Calculated properties

Ru3W (space group Imm2) by DFT (r2SCAN) -> formation energy -0.01 eV per atom
Heusler Co2HfSn (space group Fm-3m) by DFT (r2SCAN) -> formation energy -0.39 eV per atom
Pd5S2 (space group C2/c) by DFT (r2SCAN) -> formation energy -0.24 eV per atom
ZnRh2Y6 (space group Immm) by DFT (r2SCAN) -> formation energy -0.52 eV per atom
PuNaSiS4 (space group P-1) by DFT (r2SCAN) -> formation energy -1.47 eV per atom
MnZnTe2 (space group R3m) by r2SCAN+rVV10 -> formation energy -0.53 eV per atom
Eu2CuS2O12H4 (space group P2_1/c) by r2SCAN+U -> formation energy -1.88 eV per atom
bismuth sulfoiodide (space group P2_1/m) by r2SCAN+rVV10 -> formation energy -0.47 eV per atom [measured: BiSI (Pnma): formation enthalpy -121.2 kJ/mol (powder, 298 K, EMF with an ionic-liquid electrolyte)]
In9Rh2Ba (space group P6/mmm) by DFT (r2SCAN) -> formation energy -0.46 eV per atom
tricobalt tetrasulfide (space group C2/m) by DFT (r2SCAN) -> formation energy -0.47 eV per atom [measured: Co3S4 (Fd-3m): formation enthalpy -358.99 kJ/mol (298 K)]
TaPd2Pt (space group I4/mmm) by DFT (r2SCAN) -> formation energy -0.59 eV per atom
TiCaSrO4 (space group I4mm) by DFT (r2SCAN) -> formation energy -3.33 eV per atom